How well do first-principles methods describe YbFe2Al10 (Cmcm)?

Band gap. Calculations give 0.00 eV with r²SCAN. Experiment gives 0 eV (a metal, no gap).